First-principles data

Task: estimate the r²SCAN result for NdOI (P4/nmm).
Answer: net magnetic moment μ 1.00 μ_B/atom

Q: What does GGA-PBEsol give for α-Ga$_2$O$_3$ (+3% shear strain between [0001] and [1-100])?
A: The average nearest-neighbor distance is 1.925 Å, the shortest center-to-vertex distance in the Ga coordination polyhedron is 1.921 Å and the longest Ga bond length in the first coordination shell is 2.115 Å.

Q: What does DFT-LDA give for Co$_3$PdTe$_4$ (P2/m) (remark: doubtful: it includes the strain energy of another functional's geometry)?
A: The ΔE$_f$ is -0.15 eV atom⁻¹.

Task: estimate the r²SCAN result for CsMnI$_3$ (P6$_3$/mmc).
Answer: largest on-site spin moment 4.460 μ_B
In experiments on CsMnI3 (P63/mmc), the ordered moment is 3.7 μB (powder, for Mn, neutron diffraction).